At the DFT (PBE) level, Pt3NiSi4 (space group Pm) (+3% biaxial strain in the (001) plane, other dimensions held) shows a mean nearest-neighbour (NN) spacing of 2.414 Å, a smallest first-neighbour distance of nickel of 2.394 Å and a longest Ni–neighbour distance in the first coordination sphere of 2.930 Å. At the revPBE level, Pb2TiSnO6 (space group #25) shows a calculated band-gap energy of 1.9 eV. According to DFT (PBEsol), InGaO3 (space group #161) has a formation energy from the elements of -1.8 eV per atom. At the DFT-LDA level, AlZrCN (space group #123) (+0.75% isotropic strain within the (001) plane) shows a density of states N(E) averaged over approximately E_F ± 0.2 eV of 0.252 states/eV per atom. According to DFT-LDA, MgIn2GeO6 (space group P-6m2) (remark: doubtful: the gap is so narrow that the bands may be crossed or inverted) has a calculated band-gap energy of 0.0 eV. At the PET-OMat-S (machine-learned potential) level, Ti3Mn3InSb (space group #38) (+1.6% isotropic strain within the (001) plane) shows an energy difference ΔE with respect to the unstrained lattice of 4.412 meV atom⁻¹ and an average of the two in-plane principal stresses (tension taken as positive) of 2.656 GPa. According to DFT (PBEsol), IrNi2Cu2 (space group #139) has a magnetic moment per atom of 0.2 μB/atom. At the DFT-LDA level, WZ indium phosphide shows an atomic volume of 25 Å3/atom. As measured, InP (F-43m) has a volume of 25.41 Å³/atom (diffraction).